First-principles data

* cubic dimagnesium stannide, external pressure of 6 GPa: r2SCAN meta-GGA volume 23.1 Å³ per atom [experiment: Mg2Sn (Fm-3m) at ambient pressure: volume 25.73 Å³/atom (diffraction)]
* CdZnSe2 (R3m), +1% biaxial strain in the (0001) plane: PBE+D3(BJ) volume 25.7 Å³ per atom
* AgSbCl$_{4}$ (C2/m): PET-OMAD-S+D3(BJ) (machine-learned potential) volume 24.7 Å³ per atom
* ordered Hf$_{0.5}$Ti$_{0.5}$IrSi$_{2}$ (Pm), under biaxial strain of +1% in the (001) plane: PET-MAD-S 1.6 (machine-learned potential) volume 15.0 Å³ per atom
* α-PbF2 (Pnma): SevenNet-0 (machine-learned potential) volume 16.8 Å³ per atom [experiment: volume 15.91 Å³/atom (diffraction)]
* Ce1 Ga6 Pd1 (P4/mmm): DFT (PBEsol) volume 18.3 Å³ per atom
* K2Sn2Se5 (C2/c): PET-OMat-S (machine-learned potential) volume 31.9 Å³ per atom
* Te$_{2}$MoO$_{9}$ (P4/mmm): PET-MAD-S 1.6 (machine-learned potential) volume 13.6 Å³ per atom